Simulation summary

We ran DFT (r2SCAN) on BiZn₂Ba₂SbF₂ in P4mm, tetragonal and found that its density ρ is 6.519 g cm⁻³, its avg. NN distance rNN is 2.716 angstrom, its lattice parameter a is 4.494 angstrom, its c lattice constant is 9.764 angstrom and its Bi-site bond length averaged over the 4 nearest neighbours is 2.814 angstrom. When Ta₃HfC₂As₂ in P3m1, trigonal is calculated with LDA (VWN), the mean density of states in a window of roughly ±0.2 eV centred on EF is 0.247 states/eV per atom. When MoW₂Ta in Immm, orthorhombic is calculated with HISS (remark: without LO-TO splitting), the highest optical phonon frequency at Γ is 270 1/cm. When Al₂InP₂N in I4̄m2, tetragonal is calculated with mTASK, the electron band mass is 0.16 m_e. When unstrained YTaO4 (C2/c) is measured, the band gap is 5.0 eV (transmittance). We ran hybrid DFT (HSE06) on YTaO4 in P2/c (on the lattice of LaTaO4) and found that its calculated lowest direct band-gap energy E_dir is 5.863 eV. When hexagonal SnNi₃ is calculated with optPBE-vdW, the mean density of states in a window of roughly ±0.2 eV centred on EF is 0.642 states/eV per atom. We ran HSEsol on Al₂Pt₅Gd in I4/mmm, tetragonal and found that its wavenumber of the lowest-lying optical phonon at the Brillouin zone centre (negative if imaginary) is 77.11 1/cm. We ran TPSS on Ru₃NbSi₂ in P4/mmm, tetragonal and found that its volume per atom is 14 Å3/atom. We ran hybrid DFT (HSE06) on HgCdSeTe in Pm, monoclinic (+1.6% uniaxial deformation along [001], cell otherwise fixed) and found that its calculated lowest direct band-gap energy E_dir is 0.448 eV, its elastic strain energy is 1.815 meV atom⁻¹ and its uniaxial tensile stress (negative in compression) is 1.136 GPa. When CdHgZn3S5 in R3m is calculated with DFT (PBEsol) (remark: doubtful: the k-mesh, or the interpolation on it, may be too coarse), the c-axis lattice thermal conductivity at 300 K is 1.076 W m-1 K-1. When ZnAu₂AlBa in I4̄m2, tetragonal is calculated with r²SCAN+SOC, the mean density of states in a window of roughly ±0.2 eV centred on EF is 0.455 states/eV per atom. When Pt₃Nb₂ in I4/mmm, tetragonal is calculated with DFT (r2SCAN) (remark: without LO-TO splitting), the highest optical phonon frequency at Γ is 220 1/cm. When Ag₂AcBS₄ in I222, orthorhombic (-1.2% axial strain in the [100] direction) is calculated with DFT (PBEsol), the wavenumber of the lowest-lying optical phonon at the Brillouin zone centre (negative if imaginary) is 29.96 1/cm. We ran DFT (r2SCAN) on NbLuGe₄ in Amm2, orthorhombic and found that its density ρ is 8.533 g cm⁻³, its avg. NN distance rNN is 2.663 angstrom, its lattice parameter a is 3.759 angstrom, its b lattice parameter is 3.791 angstrom, its c lattice constant is 15.25 angstrom and its Nb-site bond length averaged over the 10 nearest neighbours is 2.831 angstrom. We ran hybrid DFT (HSE06) on B₂CS in I4̄2d, tetragonal and found that its calculated energy gap is 2.2 eV. When SrAl in P63/mmc is calculated with DFT (r2SCAN) (remark: doubtful), the phonon-limited basal-plane resistivity at 300 K is 25.39 μΩ·cm, the e-ph resistivity at 300 K (I ∥ c) is 74.90 μΩ·cm, the e-ph coupling constant is 0.154 and the electron MFP at 300 K is 17.16 nm. We ran PET-MAD-S 1.6+D3(BJ) (machine-learned potential) on BiSBr in P21/m and found that its wavenumber of the lowest-lying optical phonon at the Brillouin zone centre (negative if imaginary) is 27.75 1/cm. When In₂SeS in P2/m, monoclinic is calculated with optB88-vdW, the calculated energy gap is 0.5 eV. When Hg₈S₆TeSe in Pm, monoclinic is calculated with optB88-vdW, the mixing energy relative to Hg₄S₃Se and Hg₄S₃Te in the Pmn21 structure is 1.617 meV atom⁻¹. When PtLaC₂ in Amm2, orthorhombic is calculated with PET-OMat-S (machine-learned potential), the volume per atom is 16 Å3/atom. We ran DFT (PBEsol) on W₂VNb in Fm3̄m, cubic and found that its volume per atom is 15 Å3/atom. We ran DFT (PBEsol) on Zn₅V in Cmmm, orthorhombic and found that its calculated energy gap is 0.0 eV. We ran vdW-DF3-opt2 on Al4P3Sb in Amm2 (+1% uniaxial strain along [100]) and found that its elastic strain energy is 0.747 meV atom⁻¹ and its uniaxial tensile stress (negative in compression) is 1.065 GPa. We ran hybrid DFT (HSE06) on Zn₂Sb in P6₃/mmc, hexagonal (constrained to the Au₂Sb lattice) and found that its calculated energy gap is 0.0 eV.